BaSrNF (space group R3m, #160) / HSE06 / V/N 20.9 A^3/atom
CaY2SnC (space group P4/mmm, #123) / vdW-DF3-opt2 / V/N 23.3 A^3/atom
Rb4BeP2 (space group R-3m, #166) / LDA / V/N 33.1 A^3/atom
TiSn2O6 (space group P-31m) / LDA+U / V/N 11.2 A^3/atom
Sn6PbSi3 (space group R3m, #160) / HSE12 / V/N 30.6 A^3/atom
Ca2PdNiZn (space group Imm2, #44), (001) biaxial strain, ε = +3% / r²SCAN / V/N 20.8 A^3/atom
Ti3O (space group R-3c) / LDA / V/N 12.9 A^3/atom; vs lab value: Ti3O (P-31c): volume 13.72 Å³/atom (diffraction)
Ga5AlSb6 (space group P3m1, #156) / r2SCAN+rVV10 / V/N 28.6 A^3/atom
CsAg (space group Pm-3m, #221) / PET-MAD-S 1.6 (machine-learned potential) / V/N 42.9 A^3/atom
VW3Se7Te (space group P3m1) / HSE06+D3(BJ) / V/N 19.4 A^3/atom
Cd4Zn4S7Se (space group P3m1) / r2SCAN+D4+SOC / V/N 22.5 A^3/atom
Sr2GaNbO6 (space group Fm-3m) / r²SCAN / V/N 12.3 A^3/atom